DFT results

[DFT (PBE)] TlI (thallium monoiodide), free-standing 2D crystal: calculated band gap = 2.72 eV
[DFT (PBE)] monoclinic argentic oxide (remark: doubtful: it relaxed to a cell whose proportions differ from the given one's by over 8%): calculated band gap = 0.09 eV [experiment: band gap 1.1 eV (upper end of a quoted experimental range)]
[HSE06@PBE] PbBrI (R3m), sheet, 1 layer: calculated band gap = 3.49 eV
[HSEsol] Ga2Al2SiGeO10 (P1, no. 1): calculated band gap = 5.04 eV
[DFT (PBE)] β-trisilicon tetranitride (P63/m, no. 176): calculated band gap = 4.25 eV [experiment: Si3N4 (amorphous): band gap 5.0 eV (stoichiometric)]
[DFT (PBEsol)] Zn2SeTe (R3m), (11-20) surface, 8.3 Å film: calculated band gap = 1.73 eV [experiment: bulk ZnSe0.5Te0.5 (alloy, F-43m): band gap 2.12 eV]
[DFT (PBEsol)] diamond cubic elemental silicon (Fd-3m, no. 227), (001) surface plane, H-terminated 10.9 Å slab: calculated band gap = 1.08 eV [experiment: bulk Si (adamantine, Fd-3m): band gap 1.12 eV (300 K)]
[DFT (PBE)] Al5P4As (I-4), (100) surface, 8.8 Å film: calculated band gap = 0.62 eV
[PBE+D3(BJ)] SnSSe (P2/m): calculated band gap = 0.72 eV [experiment: SnSSe (alloy, P-3m1): band gap 1.59 eV (nanostructure, diffuse reflectance)]
[optB86b-vdW] SrSi2 (P4332), (001) surface, 6.5 Å film: calculated band gap = 0.00 eV [experiment: bulk SrSi2 (P4332): band gap 0.04 eV (polycrystal, electrical transport)]
[DFT (PBE)] In (indium metal), (111) surface slab, thickness ~9 Å, Ta replacing the outermost In atoms: calculated band gap = 0.00 eV
[GW (G0W0 from PBE)] InGaN2 (P3m1): calculated band gap = 0.65 eV [experiment: In0.5Ga0.5N (alloy, wurtzite, P63mc): band gap 1.75 eV (film, 295 K, optical absorption)]
[DFT (PBEsol)] Li2MgTl (Fm-3m, no. 225): calculated band gap = 0.00 eV
[hybrid DFT (HSE06)] RbTlSnF6 (P3m1), (11-20) surface, 9.3 Å film: calculated band gap = 6.19 eV
[rSCAN] BN (boron nitride) (Fmm2, no. 42), free-standing 2D crystal, 2 monolayers: calculated band gap = 4.64 eV [experiment: BN (hexagonal, trilayer, P63/mmc): band gap 6.2 eV (few layers, doped, 3 layers, 4.7 K, scanning tunnelling spectroscopy)]
[PBEsol+D3(BJ)+SOC] CuSe (cupric selenide) (P4/nmm, no. 129), free-standing 2D crystal, 1-layer: calculated band gap = 0.00 eV
[hybrid DFT (HSE06)] ceria (ceric oxide) (Fm-3m, no. 225), (111) surface plane, 6.2-Å-thick slab: calculated band gap = 3.53 eV [experiment: bulk CeO2 (cubic, Fm-3m): band gap 3.2 eV]
[HSE06@PBE] In2AlN3 (Imm2, no. 44): calculated band gap = 1.58 eV
[PW91] Ba2CaMoO6 (Fm-3m, no. 225): calculated band gap = 2.06 eV
[hybrid DFT (HSE06)] CuI (copper monoiodide) (P3m1, no. 156): calculated band gap = 2.85 eV [experiment: CuI (F-43m): band gap 2.95 eV (298 K)]
[hybrid DFT (HSE06)] SbAs (antimony arsenide), (11-20) surface slab, thickness ~10 Å, Sn replacing the outermost Sb atoms: calculated band gap = 0.00 eV
[HSE06@PBE] molybdic anhydride-II, free-standing 2D crystal, 1-layer: calculated band gap = 3.24 eV [experiment: bulk MoO3 (orthorhombic layered, Pnma): band gap 3.0 eV]
[r²SCAN+D3(BJ)] Sc4AlGaN6 (C2/m, no. 12): calculated band gap = 1.08 eV
[LAK] Nb4NiSi (P4/mcc): calculated band gap = 0.00 eV [experiment: band gap 0 eV (a metal, no gap)]
[DFT (LDA)] 1T-palladium ditelluride, (10-10) surface plane, 7.0-Å-thick slab: calculated band gap = 0.00 eV [experiment: bulk PdTe2 (C6, P-3m1): band gap 0 eV (a metal, no gap)]
[HSE06@PBE] Mg2SnGeO6 (R3): calculated band gap = 4.17 eV
[hybrid DFT (HSE06)] AlInGa2As4 (Pm): calculated band gap = 1.07 eV
[optB88-vdW] In3Se2S (Cm, no. 8), free-standing 2D crystal, 2 monolayers: calculated band gap = 1.17 eV
[GW (G0W0 from PBE)] ordered BeSe0.5S0.5 (P-4m2, no. 115): calculated band gap = 3.61 eV
[DFT (PBEsol)] CdHgZnS3 (P3m1, no. 156): calculated band gap = 0.47 eV
[optB88-vdW] rock-salt yttrium monoantimonide, (110) surface plane, 13.0-Å-thick slab: calculated band gap = 0.00 eV
[DFT (LDA)] alpha-titanium, (0001) surface plane, 15.8-Å-thick slab: calculated band gap = 0.00 eV [experiment: bulk Ti (P63/mmc): band gap 0 eV (a metal, no gap)]